wesselsite (SrCuSi4O10): theory against experiment

Volume
- calculated, r2SCAN+U: 13.34 Å³/atom
- calculated, DFT (r2SCAN): 13.33 Å³/atom
- experiment: 13.23 Å³/atom (diffraction)
- experiment: 13.24 Å³/atom (298 K, diffraction)